crystal & space group & system & method & remark & atomic volume [Å³ per atom] & measured \\
\hline
ZrHf3N4 & C2/m & - & PBEsol & - & 11.5 & - \\
TaK3O8 & I-42m, tetragonal & biaxial ε∥ = +0.75%, (001) plane & PET-OMAD-S (machine-learned potential) & - & 15.1 & - \\
Li8CoO6 & P63cm & -1% uniaxial strain along [0001] & CHGNet 0.3.0 (machine-learned potential) & - & 9.6 & - \\
Ta2O5 & Pmm2, orthorhombic & - & PET-OMat-S (machine-learned potential) & - & 12.8 & Ta2O5 (Pmmm): volume = 12.73 Å³/atom (diffraction) \\
MoSSe & P-6m2 & - & GFN1-xTB (tight binding) & doubtful: it relaxed to a cell whose proportions differ from the given one's by over 8% & 19.0 & - \\
SnTi2PbO6 & P4mm, tetragonal & biaxial ε∥ = +1.5%, (110) plane & PBEsol & - & 13.2 & - \\
InCu2ScO4 & C2/m, monoclinic & - & PBEsol & - & 13.2 & - \\
Hg2MgN2 & P-3m1, trigonal & - & PET-OMat-S (machine-learned potential) & - & 14.7 & - \\
MnCdSeTe & Cm, monoclinic & uniaxial strain ε = -0.75% along [100] & SevenNet-l3i5 (machine-learned potential) & - & 30.6 & - \\
PdAuAg6 & P4/mmm & - & PBEsol & - & 16.4 & - \\
TiWO4 & P2_1/c, monoclinic & uniaxial strain ε = -2% along [100] & PET-OMat-S (machine-learned potential) & - & 11.5 & - \\
LuSbAs & C2, monoclinic & - & PET-OMat-S (machine-learned potential) & - & 24.1 & - \\
Fe3O4 & F-43m, cubic & - & PBEsol & - & 10.3 & volume = 10.56 Å³/atom (diffraction) \\
cinnabar-type CdTe & P3121 & -0.75% biaxial strain in the (0001) plane & PBE+D3(BJ) & - & 30.0 & unstrained CdTe (F-43m): volume = 34.01 Å³/atom (diffraction) \\
ordered In0.75Ga0.25N & P-43m, cubic & - & PET-OMat-S (machine-learned potential) & - & 14.9 & - \\
TiSi & Fm-3m, cubic & - & MACE-MPA-0 (machine-learned potential) & - & 16.1 & - \\
Sc2InGaO6 & R3 & - & PBE & - & 11.8 & - \\
SbSe3 & P4/mmm, tetragonal & - & r2SCAN & - & 24.3 & - \\
Ta2NbWCo12 & I4/mmm & +1.6% biaxial strain in the (001) plane & PBEsol & - & 11.7 & - \\
Sc4C3N & Pm-3m, cubic & - & r2SCAN & - & 12.5 & - \\
Mg2SnSiN4 & I-4 & -1.5% biaxial strain in the (100) plane & MACE-MPA-0+D3(BJ) (machine-learned potential) & - & 12.1 & - \\
InAuSr4N2 & Amm2, orthorhombic & uniaxial strain ε = +2.4% along [100] & PBE & - & 25.6 & - \\
Cu3Co & Cmmm, orthorhombic & biaxial ε∥ = +1.5%, (001) plane & MEAM (force field) & - & 12.0 & - \\
Ga2AsBi & P-4m2, tetragonal & - & MACE-MPA-0 (machine-learned potential) & - & 28.2 & - \\
TaAgAs2 & R-3m, rhombohedral & - & PET-OMAD-S (machine-learned potential) & - & 18.0 & - \\
In2AuAg5 & C222, orthorhombic & uniaxial strain ε = +0.8% along [010] & PBEsol & - & 17.8 & - \\
ordered Sn0.25Si0.25Ge0.5 & R3m, rhombohedral & biaxial ε∥ = -2%, (0001) plane & PET-MAD-S 1.6 (machine-learned potential) & - & 24.3 & - \\
Ga2La & P6/mmm, hexagonal & - & r2SCAN & - & 23.9 & volume = 23.71 Å³/atom (diffraction) \\
K6BiAs & P4/mmm & - & LDA & - & 32.9 & - \\
CdCl2-type NiCl2 & - & - & rev-vdW-DF2 & - & 19.4 & volume = 20.31 Å³/atom (diffraction) \\
SnSiC2 & P3m1 & - & PBE+D3(BJ) & - & 13.3 & - \\
cubic Ti2C & - & biaxial ε∥ = +0.5%, (001) plane & PET-OMat-S (machine-learned potential) & - & 13.5 & - \\